formula; symmetry; system; experiment; theory; atomic volume [Å^3/atom]
tetragonal Mg2AgAlTe4; I-42m; -1.5% (100) biaxial strain; -; r2SCAN+rVV10; 31.5
hexagonal LaGe4C4; P-6m2; -; -; DFT-PBEsol; 19.4
tetragonal KSrAs; P4/nmm; -; -; LAK; 38.4
CuAl2-type Cr2B; -; -; volume 9.67 Å³/atom (diffraction); SevenNet-0 (machine-learned potential); 9.4
TaVCo3Cu; R3m; -; -; PET-OMat-S (machine-learned potential); 12.4
tetragonal CrPt2Cu; P4/mmm; -; -; DFT-PBEsol; 13.3
pre-perovskite PbTiO3; -; -; volume 14.65 Å³/atom (293 K, diffraction); DFT-PBEsol; 14.5
WCoCu; I4mm; -; -; r2SCAN+rVV10; 12.3
Sn3Ge3S2Te4; Pm; -; -; MACE-MPA-0 (machine-learned potential); 28.8
C18H4F4N4S4; P-1; at 1.5 GPa; C18H4F4N4S4 (P-1) at ambient pressure: volume 12.15 Å³/atom (93 K, diffraction); r2SCAN+rVV10; 10.9
tetragonal LuFe2CoC; P4/mmm; -; -; SevenNet-l3i5 (machine-learned potential); 11.8
triclinic C7H3ClN2O2; P-1; -0.8% strain applied along the [010] axis; unstrained C7H3ClN2O2 (P-1): volume 12.91 Å³/atom (294 K, diffraction); rVV10; 12.0